| Crystal | Space group | Method | Remark | Result | expt. |
|---|---|---|---|---|---|
| GeMgO6Te | P42nm | HSE06 | - | volume 10.2 Å³ per atom | - |
| AlB6MgY | Pmma | r2SCAN | - | bulk modulus 177 GPa | - |
| BeS3Si | I-42d | r²SCAN+rVV10 | - | formation energy -0.91 eV per atom | - |
| CrO6TeZn | P42nm | r²SCAN+U | - | density 6.00 g/cm³; energy above competing phases 42 meV/atom | - |
| rock salt SSn | Fm-3m | r2SCAN | - | net magnetic moment 0.00 μB per atom | - |
| HoPdSc | Pnma | r2SCAN | 4f moments left out | net magnetic moment 0.00 μB per atom | - |
| B2Nb | I41/amd | linear response in PBEsol | - | electron-phonon coupling λ 0.62 | B2Nb (P6/mmm): electron–phonon coupling constant 0.36 (polycrystal, by McMillan's formula, McMillan formula from calorimetric Tc and Debye temperature) |
| CaIn9 | P63mc | PBEsol | - | volume 26.9 Å³ per atom | - |